Simulation summary

With MEAM (force field), we obtain for hcp iridium (+1% biaxial strain in the (0001) plane) a cell volume per atom of 14.4 Å3/atom. As measured, unstrained Ir (Fm-3m) has a volume of 14.15 Å³/atom (diffraction).

Calculations on MoW2Nb2 (space group Cm) with DFT (r2SCAN) yield a cell volume per atom of 16.6 Å3/atom.

With DFT-PBEsol, we obtain for Ga4In2As5Sb (space group P3m1) (+2% uniaxial strain along [11-20]) a cell volume per atom of 25.9 Å3/atom.

With DFT-PBEsol, we obtain for RbO3Br (space group R3m) a cell volume per atom of 17.7 Å3/atom.

With Stillinger-Weber (force field), we obtain for Hg5Se4Te (space group I-4m2) a cell volume per atom of 29.2 Å3/atom.

Calculations on In2GaAlN4 (space group I-4) with GFN1-xTB (tight binding) yield a cell volume per atom of 14.7 Å3/atom.

With DFT-PBE, we obtain for Sc2H3P3O9 (space group P6_3/m) a cell volume per atom of 14.5 Å3/atom. Experimentally, it has a volume of 13.52 Å³/atom (293 K, diffraction).

With DFT-PBE, we obtain for Al2Zn (space group P-3m1) (remark: doubtful: the k-mesh, or the interpolation on it, may be too coarse) a cell volume per atom of 16.1 Å3/atom.

Calculations on NiPd2PtSi4 (space group Pm) (-1% biaxial strain in the (001) plane) with MACE-MPA-0 (machine-learned potential) yield a cell volume per atom of 14.1 Å3/atom.

Calculations on ordered W0.75Mo0.25Se2 (space group Imm2) (+0.5% biaxial strain in the (001) plane) with GFN1-xTB (tight binding) yield a cell volume per atom of 19.2 Å3/atom.

Calculations on ordered Al1.5Ga0.5O3 (space group R3) with DFT-PBE yield a cell volume per atom of 9.0 Å3/atom.

Calculations on TaVCN (space group Pmm2) (+1.5% uniaxial strain along [100]) with DFT-PBE yield a cell volume per atom of 10.2 Å3/atom.

Calculations on BiSbSeTe2 (space group R3m) with PBE+D3(BJ) yield a cell volume per atom of 30.7 Å3/atom.

Calculations on scandium niobate (space group P-4m2) (at 16 GPa) with DFT-PBE yield a cell volume per atom of 10.0 Å3/atom.

With PET-OMat-S (machine-learned potential), we obtain for Ga2AlN3 (space group P63mc) a cell volume per atom of 11.4 Å3/atom.

Calculations on Al4TeSeS2 (space group P3m1) with MACE-MPA-0+D3(BJ) (machine-learned potential) yield a cell volume per atom of 24.1 Å3/atom.

Calculations on Fe3Sb (space group Pm-3m) with PET-OMat-S (machine-learned potential) yield a cell volume per atom of 13.6 Å3/atom.

With DFT (LDA), we obtain for lead zirconate (space group Amm2) (-1% biaxial strain in the (001) plane) a cell volume per atom of 13.9 Å3/atom. In the lab, unstrained PbZrO3 (Amm2) shows a volume of 14.36 Å³/atom (diffraction).

With SevenNet-l3i5 (machine-learned potential), we obtain for Pt2Ni2Ga3Al3 (space group Pm) (+1.5% biaxial strain in the (001) plane) a cell volume per atom of 15.5 Å3/atom.

With DFT (r2SCAN), we obtain for RuTiTe (space group F-43m) (+1.5% biaxial strain in the (111) plane) a cell volume per atom of 19.3 Å3/atom.

Calculations on CdPb3Te4 (space group P4/mmm) with PET-OMat-S (machine-learned potential) yield a cell volume per atom of 33.9 Å3/atom.

With Stillinger-Weber (force field), we obtain for ordered HgS0.5Te0.5 (space group R3m) a cell volume per atom of 29.0 Å3/atom.

With DFT (r2SCAN), we obtain for Ag9In2Bi (space group P2/m) a cell volume per atom of 19.1 Å3/atom.

With rigid-ion Morse (force field), we obtain for SnAl2SrO6 (space group R32) a cell volume per atom of 10.5 Å3/atom.

With DFT-PBEsol, we obtain for SnZr3Ba4O12 (space group P4/mmm) (-1% biaxial strain in the (001) plane) a cell volume per atom of 14.3 Å3/atom.

With DFT (LDA), we obtain for B8NAs4Sb3 (space group P3m1) a cell volume per atom of 14.0 Å3/atom.

With DFT-PBE, we obtain for AlB2-type HfB2 (space group P6/mmm) a cell volume per atom of 9.9 Å3/atom. In experiments on HfB2 (P6/mmm), the volume is 9.90 Å³/atom (diffraction).

Calculations on Ge2Si (space group C2/m) (+1% biaxial strain in the (001) plane) with SCAN yield a cell volume per atom of 22.1 Å3/atom.

With DFT-PBEsol, we obtain for γ-P3N5 (space group Imm2) (+2.4% biaxial strain in the (001) plane) a cell volume per atom of 9.7 Å3/atom. When unstrained P3N5 (Imm2) is measured, the volume is 9.25 Å³/atom (diffraction).

With DFT-PBE, we obtain for CuAu-ordered GaAlN2 (space group P-4m2) a cell volume per atom of 11.2 Å3/atom.

With DFT (r2SCAN), we obtain for zinc silicon nitride (space group R3m) (at 5 GPa) a cell volume per atom of 10.2 Å3/atom.

With PBE+U, we obtain for SnZnMnO4 (space group Pnma) a cell volume per atom of 13.1 Å3/atom.